Computed values

B4N3P (Cm), +1.5% biaxial strain in the (001) plane / r²SCAN / calculated smallest direct gap: 2.455 eV
WMo3Se12 (Pm) / HSE06@PBE (remark: doubtful: the step to a band edge, which was taken from another method's bands, may not hold here) / calculated smallest direct gap: 0.845 eV
trigonal ordered In0.25Ga0.75Te (P3m1) / r2SCAN+D3(BJ) / calculated smallest direct gap: 0.776 eV
orthorhombic Ta2O5 (Cmmm), P2/m starting geometry / PBE / calculated smallest direct gap: 2.929 eV; vs measured: Ta2O5 (Amm2): band gap = 4.0 eV (powder, diffuse reflectance)